First-principles data

At the SevenNet-0 (machine-learned potential) level, NaCl (R$\bar{3}$m, no. 166) shows a volume of 23.0 Å³/atom. In experiments on NaCl (Fm-3m), the volume is 22.19 Å³/atom (diffraction).
At the DFT-LDA level, dhcp Al (P63/mmc) shows a volume of 15.7 Å³/atom. In the lab, Al (Fm-3m) shows a volume of 16.60 Å³/atom (diffraction).
According to PET-MAD-S 1.6 (machine-learned potential), Hg$_2$SeTe (P3m1, no. 156) has a volume of 32.7 Å³/atom.
At the DFT (PBE) level, Ge$_7$C (P$\bar{4}$3m, no. 215) shows a volume of 20.6 Å³/atom.